Computed values

When wurtzite GaSb [P63mc] (+2% biaxial strain in the (10-10) plane, other dimensions held) is calculated with PBEsol (remark: without LO-TO splitting), the top optical phonon is 213 cm-1. Experimentally, unstrained GaSb (zinc blende, F-43m) has a highest zone-centre phonon of 225.6 cm⁻¹ (Raman scattering). We ran MACE-MPA-0 (machine-learned potential) on ordered Ge2.5Si1.5C [No. 160] (-3% (0001) biaxial strain) and found that its energy relative to the unstrained cell is 15.12 meV/atom and its mean in-plane stress, positive in tension is -4.335 GPa. When HfZrCN [P3m1] is calculated with PBEsol (remark: without LO-TO splitting), the top optical phonon is 702 cm-1. When MgCu2SnSe4 [C2/m] is calculated with PET-OMAD-S (machine-learned potential) (remark: doubtful: it relaxed to a cell whose proportions differ from the given one's by over 8%), the volume is 19 Å³/atom. We ran r2SCAN on Ga2AlSbAs2 [No. 156] and found that its energy of formation is -0.4 eV/atom. When Hf4GaAlC2 [P-6m2] is calculated with SevenNet-0 (machine-learned potential), the volume is 17 Å³/atom. When Nb2Cr2CN [P4mm] (+3% uniaxial strain along [100], other dimensions held) is calculated with PET-OMAD-S (machine-learned potential), the energy relative to the unstrained cell is 12.18 meV/atom and the uniaxial stress, positive in tension is 11.23 GPa. We ran HSE06 on ordered Ge0.25Si0.75 [No. 42] (-0.5% strain applied along the [001] axis) and found that its computed band gap is 0.7 eV. When Ti3Ta2Al11 [No. 99] (+1.2% strain applied along the [100] axis) is calculated with PET-OMAD-S (machine-learned potential), the volume is 16 Å³/atom. When Al2B4N3P3 [No. 38] is calculated with PBE+D3(BJ), the volume is 13 Å³/atom. We ran PBE on NbN [I41md] and found that its volume is 11 Å³/atom. In experiments on NbN (Fm-3m), the volume is 10.47 Å³/atom (diffraction). We ran GFN1-xTB (tight binding) on Ga3PAs2 [P3m1] (+1.5% biaxial strain in the (0001) plane, other dimensions held) (remark: without LO-TO splitting) and found that its top optical phonon is 303 cm-1. When FeSb [P63/mmc] (spins ferromagnetic) is calculated with PBEsol, the energy of formation is 0.0 eV/atom. When FeSb (P63/mmc) is measured, the formation enthalpy is -10 kJ/mol. When Mn2SbNbO6 [No. 63] is calculated with PBE+U, the lattice constant a is 8.391 Å, the lattice constant b is 13.52 Å and the lattice constant c is 5.636 Å. When Au2AgPd [P-6m2] is calculated with PBE, the volume is 17 Å³/atom. When Hf2CN [No. 123] is calculated with PBEsol (remark: without LO-TO splitting), the top optical phonon is 555 cm-1.